Computed values

PBEsol run on β-Nb2C (space group P-31m) finished: density of states within about 0.4 eV of the Fermi energy = 0.496 states/eV per atom
r2SCAN run on FeAlGe (space group P42/mmc), Ga substituting for Al, 12.5% Ga finished: density of states within about 0.4 eV of the Fermi energy = 0.606 states/eV per atom
HSE06 run on Pd2ZnIn (space group Fm-3m), neutral Zn vacancy, 32-atom cell finished: density of states within about 0.4 eV of the Fermi energy = 0.318 states/eV per atom
r2SCAN run on Ca2Pt3ZnSi4 (calcium platinum zinc silicide) (space group C222), Sb substituting for Si (site 1 of 3), 1 in 12 finished: density of states within about 0.4 eV of the Fermi energy = 0.363 states/eV per atom
SCAN+rVV10 run on HfTiSi (space group P31m), neutral Si vacancy (next to 6 Hf and 3 Ti), 27-atom cell finished: density of states within about 0.4 eV of the Fermi energy = 0.675 states/eV per atom
PBEsol run on Cr-Rh compound Cr5Rh (space group P4/mmm), Mn substituting for Cr (13-fold site), 1 in 20 (remark: doubtful) finished: density of states within about 0.4 eV of the Fermi energy = 1.042 states/eV per atom, spin polarisation in the vicinity of the Fermi level = 14.93 %, total spin moment per cell = 8.29 Bohr magnetons, maximum spin magnetic moment on a single atom = 2.264 Bohr magnetons
r2SCAN+rVV10 run on Heusler TiCo2Al (space group Fm-3m) finished: density of states within about 0.4 eV of the Fermi energy = 0.343 states/eV per atom, spin polarisation in the vicinity of the Fermi level = 86.31 %, maximum spin magnetic moment on a single atom = 0.814 Bohr magnetons; vs lab value: ordered moment 0.35 μB (for Co)
HSE06 run on A15 triniobium tin (space group Pm-3n), Ge substituting for Sn, 1 in 8 finished: density of states within about 0.4 eV of the Fermi energy = 0.894 states/eV per atom
TASK run on NiAs-type SnIr, Ca substituting for Sn, 2.78% Ca finished: density of states within about 0.4 eV of the Fermi energy = 0.355 states/eV per atom
LDA run on Ni2InSn3 (space group P42/mcm) finished: density of states within about 0.4 eV of the Fermi energy = 0.381 states/eV per atom
LDA run on Sc6P2S3O (space group P-1), Sb substituting for P, 1 in 6 finished: density of states within about 0.4 eV of the Fermi energy = 0.417 states/eV per atom
vdW-DF-cx run on Ru-Ir-Cu-Al compound RuIrCuAl (space group P4mm) finished: density of states within about 0.4 eV of the Fermi energy = 0.767 states/eV per atom
PBEsol run on Ag4Cu8O15F (space group P1) finished: density of states within about 0.4 eV of the Fermi energy = 0.466 states/eV per atom
vdW-DF2 run on Ta-Rh-Al compound TaRhAl2 (space group P4/mmm) finished: density of states within about 0.4 eV of the Fermi energy = 0.344 states/eV per atom
GAM run on Ru-Pt-Ga compound Ru3PtGa4 (space group R-3m), Si substituting for Ga (14-fold site), 1 in 16 finished: density of states within about 0.4 eV of the Fermi energy = 0.367 states/eV per atom
vdW-DF-C09 run on PtPdNi2Si2 (platinum palladium nickel silicide) (space group P4mm) finished: density of states within about 0.4 eV of the Fermi energy = 0.209 states/eV per atom
vdW-DF run on Ba6ScPbO2 (barium scandium lead oxide) (space group Fm-3m) (remark: doubtful: the average over energy may be far from the value at the Fermi level itself, and can even change the other way) finished: density of states within about 0.4 eV of the Fermi energy = 1.121 states/eV per atom
r2SCAN run on Nb2Mo3Se10 (niobium molybdenum selenide), W substituting for Nb (site 2 of 2) in a sheet, 1 in 4 finished: density of states within about 0.4 eV of the Fermi energy = 0.314 states/eV per atom
PBEsol run on Ta-W-Mo compound TaW2Mo (space group P4mm), neutral Ta-on-W antisite defect (8-fold site), 32-atom cell finished: density of states within about 0.4 eV of the Fermi energy = 0.449 states/eV per atom
MS2 run on TaSn2S3Se3 (space group Cm) (remark: doubtful: the average over energy may be far from the value at the Fermi level itself, and can even change the other way) finished: density of states within about 0.4 eV of the Fermi energy = 0.262 states/eV per atom
PBEsol run on Zr-Ta-Ir compound ZrTa5Ir2 (space group P-4m2) finished: density of states within about 0.4 eV of the Fermi energy = 0.558 states/eV per atom, energy relative to the composition-weighted average of Zr3Ir and Ta3Ir in their Pm-3n forms = 17.45 meV atom⁻¹
r2SCAN+SOC run on Au4Cu (space group C2/m) finished: density of states within about 0.4 eV of the Fermi energy = 0.281 states/eV per atom
r2SCAN run on Au-In-Sn compound Au4In3Sn3 (space group P3m1), Cu substituting for Au (site 1 of 4), 1 in 12 finished: density of states within about 0.4 eV of the Fermi energy = 0.342 states/eV per atom
HSE06 run on IrNiSi (iridium nickel silicide) (space group F-43m), Sb substituting for Si, 1 in 8 finished: density of states within about 0.4 eV of the Fermi energy = 0.296 states/eV per atom
LDA run on CuCr2Te4 (space group I41/amd), Ga substituting for Cu, 1 in 4 finished: density of states within about 0.4 eV of the Fermi energy = 0.323 states/eV per atom, spin polarisation in the vicinity of the Fermi level = 49.32 %, total spin moment per cell = 22.64 Bohr magnetons, maximum spin magnetic moment on a single atom = 3.214 Bohr magnetons
HSE12s run on Ca-Mg-Sc-Zn compound CaMgSc2Zn4 (space group R-3m) finished: density of states within about 0.4 eV of the Fermi energy = 0.434 states/eV per atom
SOGGA run on RuBi2O6 (space group C2/m) finished: density of states within about 0.4 eV of the Fermi energy = 0.332 states/eV per atom
PBEsol run on Ag-Cu-In compound Ag8CuIn5 (space group P3m1) finished: density of states within about 0.4 eV of the Fermi energy = 0.313 states/eV per atom
r2SCAN run on Ti-W-Co-Al compound TiWCo3Al3 (space group P-4m2), neutral Ti vacancy, 32-atom cell finished: density of states within about 0.4 eV of the Fermi energy = 0.645 states/eV per atom, spin polarisation in the vicinity of the Fermi level = -22.24 %, total spin moment per cell = 22.69 Bohr magnetons, maximum spin magnetic moment on a single atom = 1.842 Bohr magnetons
HSE06 run on HfZr2TiN4 (hafnium zirconium titanium nitride) (space group C2/m), neutral Ti vacancy, 32-atom cell finished: density of states within about 0.4 eV of the Fermi energy = 0.255 states/eV per atom
PBEsol run on Pd2InS3 (palladium indium sulfide) (space group P-3m1) finished: density of states within about 0.4 eV of the Fermi energy = 0.425 states/eV per atom
PBEsol run on ZrWN2 (zirconium tungsten nitride) (space group P-6m2), Bi substituting for Zr, 1 in 8 finished: density of states within about 0.4 eV of the Fermi energy = 0.412 states/eV per atom